Simulation summary

r2SCAN predicts that PtCo<sub>10</sub>Fe<sub>3</sub> (P3m1, no. 156) (+2% biaxial strain in the (0001) plane) has an electronic DOS in a window of about ±0.4 eV centered on the Fermi energy of 0.915 states/eV per atom, a spin polarization near the Fermi level of -71.11 % and a maximum site-projected spin moment of 2.915 μB. LDA predicts that TaLi<sub>2</sub>SbO<sub>6</sub> (R3, no. 146) has a lowest optical-branch frequency at the BZ center (negative for an imaginary mode) of 173.9 cm⁻¹. LDA gives B2 RuAl (Pm-3m) a mean atomic volume of 12.9 A^3/atom. As measured, it has a volume of 13.39 Å³/atom (diffraction). LDA gives ordered Ge<sub>0.875</sub>Si<sub>0.125</sub> (C2/m, no. 12) (+0.5% biaxial strain in the (001) plane) a mean atomic volume of 21.7 A^3/atom.